DFT results

PET-MAD-S 1.6 (machine-learned potential) run on CdZnTe2 [R3m, rhombohedral], neutral zinc monovacancy, 28-atom simulation cell, with respect to the elemental phases finished: formation energy E_f = 2.35 eV
DFT (PBEsol) run on Ge [P4_32_12, tetragonal], (001)-oriented surface, film thickness: 9.0 Å, termination: H (remark: doubtful: it includes the strain energy of another functional's geometry) finished: surface energy referenced to the bulk and molecular H2 = 0.487 J/m^2
DFT (LDA) run on Hf2ZrSTe3Se2 [Cm, monoclinic] finished: density of states N(E) averaged over approximately EF ± 0.4 eV = 0.229 states/eV per atom
WC run on ZrPtSi2 [Pmn2_1, orthorhombic] finished: calculated band gap = 0.00 eV
DFT (PBE) run on rocksalt NaF, (001)-oriented surface, 9.4 Å thick film finished: surface energy σ = 0.27 J/m^2
optB88-vdW run on Ta2WS6 [Cm, monoclinic], isolated sheet, 1-layer-thick film finished: density of states N(E) averaged over approximately EF ± 0.2 eV = 0.548 states/eV per atom
SevenNet-0 (machine-learned potential) run on ScIn2AlN4 [Pmm2] finished: mean atomic volume = 11.7 A^3/atom
DFT (LDA) run on TaSe2 [P6_3/mmc, hexagonal] finished: electronic DOS g(EF) = 0.924 states/eV per atom
PET-OMAD-S (machine-learned potential) run on rock-salt SrS [Fm-3m] finished: mean atomic volume = 26.6 A^3/atom; vs lab value: volume 27.27 Å³/atom (diffraction)
PW91 run on InGaS3 [R32], Cd substituting for In, 1 in 6 (remark: doubtful: it includes the strain energy of another functional's geometry) finished: energy of substitution = 1.24 eV
DFT (PBEsol) run on MoPt2 [Immm, orthorhombic], (001)-oriented surface, 4.1 Å thick film finished: density of states N(E) averaged over approximately EF ± 0.2 eV = 1.942 states/eV per atom
optB88-vdW run on 2H-WS2, isolated sheet, layer count 2 finished: VBM depth below vacuum = 5.52 eV; vs lab value: WS2 (R3m): ionisation energy 5.74 eV (film, 1 layer)